First-principles data

DFT-r2SCAN gives carborundum (SiC) (space group P-6m2, No. 187) a mean atomic volume of 9 Å^3/atom. As measured, SiC (R3m) has a volume of 10.33 Å³/atom (diffraction). DFT-PBEsol gives CuAl2-type chromium diantimonide (FM) a mean atomic volume of 19 Å^3/atom. As measured, CrSb2 (Pnnm) has a volume of 22.59 Å³/atom (diffraction). Stillinger-Weber (force field) predicts that HgCd2SeTe2 (space group P3m1, No. 156) has a mean atomic volume of 32 Å^3/atom. MACE-MPA-0 (machine-learned potential) gives Sr3NbTi2O9 (space group P4/mmm, No. 123) (-1.5% biaxial strain parallel to (001)) a mean atomic volume of 13 Å^3/atom. GFN1-xTB (tight binding) predicts that ordered In0.4Al0.6As (space group R3m, No. 160) (+2% biaxial strain parallel to (0001)) has a mean atomic volume of 24 Å^3/atom. PBEsol+D3(BJ)+SOC predicts that rock-salt mercury(II) sulfide (space group Fm-3m, No. 225) has a mean atomic volume of 20 Å^3/atom. As measured, HgS (F-43m) has a volume of 25.05 Å³/atom (diffraction). DFT-r2SCAN predicts that HfTi2TaSi4 (space group Pmmm, No. 47) (under an applied pressure of 12 GPa) has a mean atomic volume of 14 Å^3/atom. DFT-PBEsol predicts that InGaSTe (space group Pmn2_1, No. 31) (uniaxially strained by -1.5% along [100]) has a mean atomic volume of 25 Å^3/atom. GFN1-xTB (tight binding) predicts that GeSi5N8 (space group R-3m) (+1.5% biaxial strain in the (0001) plane) has a mean atomic volume of 9 Å^3/atom. DFT-PBE predicts that La2PtO4 (space group I4/mmm, No. 139) has a mean atomic volume of 15 Å^3/atom. MACE-MPA-0 (machine-learned potential) gives Zr2TaC3 (space group P-3m1, No. 164) a mean atomic volume of 12 Å^3/atom. PET-OMat-S (machine-learned potential) gives W6PtPd (space group P4/mmm, No. 123) a mean atomic volume of 16 Å^3/atom. DFT-PBE gives Cs2PbF6 (space group Fm-3m, No. 225) a mean atomic volume of 24 Å^3/atom. PET-MAD-S 1.6 (machine-learned potential) gives W3GeSi5 (space group Fmm2, No. 42) (under an applied pressure of 16 GPa) a mean atomic volume of 13 Å^3/atom. DFT-r2SCAN gives ordered Ta0.5Nb0.5N (space group P3m1, No. 156) a mean atomic volume of 13 Å^3/atom. PBE+D3(BJ) gives NbWSe2Te2 (space group P3m1, No. 156) (-1% biaxial strain parallel to (0001)) a mean atomic volume of 22 Å^3/atom. rev-vdW-DF2 gives SnZnS2 (space group P-6m2) a mean atomic volume of 28 Å^3/atom. PBE+D4 predicts that zinc-blende indium monophosphide (space group F-43m, No. 216) has a mean atomic volume of 26 Å^3/atom. In the lab, it shows a volume of 25.27 Å³/atom (diffraction). PET-OMat-S (machine-learned potential) predicts that InAl5N6 (space group R3) has a mean atomic volume of 11 Å^3/atom. DFT-PBE gives Ca5Cr2Hg (space group Ibam, No. 72) a mean atomic volume of 31 Å^3/atom. DFT-PBEsol predicts that Ba2TiSnO6 (space group P4/mmm, No. 123) has a mean atomic volume of 13 Å^3/atom. rigid-ion Morse (force field) gives GeSiO4 (space group C2/m) (at 6 GPa) a mean atomic volume of 9 Å^3/atom. DFT-PBEsol gives Ti2MoRu (space group P2/m, No. 10) a mean atomic volume of 15 Å^3/atom. DFT-PBEsol predicts that trigonal K3NaCr2O8 (under an applied pressure of 1.5 GPa) has a mean atomic volume of 15 Å^3/atom. When K3NaCr2O8 (P-3m1) at ambient pressure is measured, the volume is 15.97 Å³/atom (diffraction).